First-principles data

GGA-PBEsol predicts that VNi5 in Cmmm has an atomic volume of 11 Å3/atom.
r2SCAN+D3(BJ) predicts that SiSn in P-6m2 (pressure: 0.5 GPa) has an atomic volume of 27 Å3/atom.
MS1 gives TaMo2N in Cmmm an atomic volume of 14 Å3/atom.
r²SCAN gives Cs2HSeI in P21/m an atomic volume of 44 Å3/atom.
PET-OMat-S (machine-learned potential) predicts that ruthenium monosilicide in Pnma has an atomic volume of 14 Å3/atom.
GGA-PBEsol gives CGe13 in I-4m2 (-2% (001) biaxial strain) an atomic volume of 21 Å3/atom.
r²SCAN gives Ge5Si3Zr4 in Cm an atomic volume of 18 Å3/atom.
MACE-MPA-0 (machine-learned potential) predicts that Ba2AuP in Fm-3m (-0.75% biaxial strain in the (111) plane) has an atomic volume of 31 Å3/atom.
rVV10 predicts that germanium selenide in R-3m has an atomic volume of 25 Å3/atom. In the lab, GeSe (Pnma) shows a volume of 22.91 Å³/atom (diffraction).
MACE-MPA-0 (machine-learned potential) predicts that Mg4O5Zn in I4/m has an atomic volume of 10 Å3/atom.
HSE predicts that AlPd3 in Pm-3m has an atomic volume of 15 Å3/atom.
WC gives Mo2Ta3W in P4/mmm an atomic volume of 17 Å3/atom.